Simulation summary

At the DFT (PBE) level, Co6Mn2Pd3V in R-3m shows an a-axis lattice constant of 5.248 Å and a unit-cell parameter c of 18.85 Å. At the PET-OMat-S (machine-learned potential) level, anti-K2NiF4-type Ca4OSb2 (-3% biaxial strain in the (001) plane) shows a mean atomic volume of 24.9 Å^3/atom. In the lab, unstrained Ca4OSb2 (I4/mmm) shows a volume of 25.53 Å³/atom (diffraction). At the DFT (PBE) level, LiMoN2 in R3m (+2% biaxial strain in the (10-10) plane) shows a density of states N(E) averaged over approximately EF ± 0.2 eV of 0.645 states/eV per atom, a Fermi-surface average of vF of 2.862 10⁵ m/s, a strain energy per atom of 7.032 meV per atom and a direction-averaged in-plane stress σip (positive for tension) of 5.840 GPa. According to mBJ, Ge2N4Si in P21/m (+3% biaxial strain in the (010) plane) (remark: doubtful) has a hole conductivity effective mass (directional harmonic mean) of 2.977 mₑ.